francium potassium iodide (FrKI2) in R-3m by PET-MAD-S 1.6 (machine-learned potential) => atomic volume 53.6 A^3/atom
Sr2OTe in Cmcm by hybrid DFT (HSE06) => atomic volume 28.5 A^3/atom
L12 ZrAl3 in Pm-3m by DFT (PBEsol) => atomic volume 16.9 A^3/atom [expt.: ZrAl3 (I4/mmm): volume 17.28 Å³/atom (diffraction)]
Al4Te4BrClI2 in P1 by MACE-MPA-0+D3(BJ) (machine-learned potential) => atomic volume 33.9 A^3/atom
Ru7Co in P-6m2 by DFT (r2SCAN) => atomic volume 13.2 A^3/atom
gallium telluride (Ga2Te3) in Cc by hybrid DFT (HSE06) => atomic volume 31.9 A^3/atom
manganese cobalt iridium silicide (Mn3Co2IrSi6) in C2/m by BEEF-vdW => atomic volume 11.2 A^3/atom
Hf2Se3Te in Pm by HSE06+D3 => atomic volume 27.0 A^3/atom